DFT results

HSE06 run on Sr2AlNbO6 in P4/mmm, uniaxially strained by -1% along [001] finished: cell volume per atom = 12 Å^3/atom
MACE-MPA-0 (machine-learned potential) run on Sc4Li3Zn in P4/mmm finished: lowest optical phonon frequency at Γ (imaginary shown as negative) = 68.30 cm-1
optB88-vdW run on SiSe2 in P-3m1 finished: calculated energy band gap = 0.4 eV; vs expt.: SiSe2 (phase not stated): band gap 2.4 eV
r2SCAN run on monoclinic Ba2BiTaO6, uniaxially strained by -4.5% along [010] finished: cell volume per atom = 15 Å^3/atom
MS-PBEl run on Ag in Fm-3m, +0.75% biaxial strain in the (111) plane (remark: doubtful: the k-mesh, or the interpolation on it, may be too coarse) finished: cell volume per atom = 17 Å^3/atom; vs expt.: unstrained Ag (Fm-3m): volume 16.87 Å³/atom (diffraction)
MS-B86bl run on Au3BiS4 in C2/m finished: density of states N(E) averaged over approximately E_F ± 0.2 eV = 0.164 states/eV per atom
HSE06 run on ordered Hg0.6Zn0.4Te in Cm finished: formation energy from the elements = -0.4 eV/atom
PBEsol run on LiSb3O4Cl2 in Amm2 (remark: doubtful) finished: effective mass of electrons = 0.56 m0
r2SCAN run on NbV2Sb in Cmcm finished: density of states N(E) averaged over approximately E_F ± 0.2 eV = 0.784 states/eV per atom
MS0 run on ScAl2BN4 in P2/m finished: calculated energy band gap = 1.9 eV
PBEsol run on ordered Ga0.625Al0.375P in Amm2, uniaxially strained by -2% along [001] finished: calculated minimum direct band gap = 1.265 eV
PBEsol run on Sc2Ni8ZnAu in P-4m2 finished: density of states N(E) averaged over approximately E_F ± 0.4 eV = 0.898 states/eV per atom
MACE-MPA-0 (machine-learned potential) run on Ta4Ir3 in P6/mmm finished: C44 = 38.17 GPa, Poisson's ratio ν_H in the Hill approximation = 0.379, speed of sound (longitudinal, polycrystalline) = 4.463 km/s, transverse elastic wave velocity in the polycrystal = 1.974 km/s, elastic Debye temperature θ_D = 259.6 K
r2SCAN run on Ge6Se5Te in C2/m, P = 1 GPa finished: distance from Te to its farthest first-shell neighbor = 2.930 Å, relative volume variation = -2.426 %
r2SCAN run on L10 NiPd finished: net magnetic moment μ = 0.6 μB per atom
PBEsol run on ZnGaAlS4 in I-4 finished: low-frequency dielectric constant = 9
GW (G0W0 from PBEsol) run on beta-acetonitrile (C2H3N) in Cmc2_1 finished: calculated energy band gap = 10.6 eV
OFR2 run on YRh2Zn3 in P6/mmm finished: density of states N(E) averaged over approximately E_F ± 0.2 eV = 0.585 states/eV per atom
v2-sregTM run on Rh7Cd in Fm-3m finished: density of states N(E) averaged over approximately E_F ± 0.2 eV = 1.192 states/eV per atom
PET-OMat-S (machine-learned potential) run on ErPt3 in Pm-3m finished: VRH shear modulus G = 71.42 GPa, VRH Young's modulus = 188.3 GPa, C11 = 237.4 GPa, C12 = 140.5 GPa, C44 = 92.58 GPa, Poisson's ratio ν_H in the Hill approximation = 0.318
PBEsol+SOC run on RbLuS2 in P63/mmc finished: calculated minimum direct band gap = 2.849 eV
LDA run on Pb3CdSe4 in I4/mmm, P = 4 GPa finished: cell volume per atom = 25 Å^3/atom
r²SCAN-L run on BaLiSeF in P4/nmm finished: formation energy from the elements = -2.6 eV/atom
r2SCAN run on Cd7HgS7Se in R3m, +2% strain along the [0001] axis, no transverse cell relaxation finished: strain energy per atom = 2.570 meV/atom, axial stress under uniaxial loading (tensile positive) = 1.843 GPa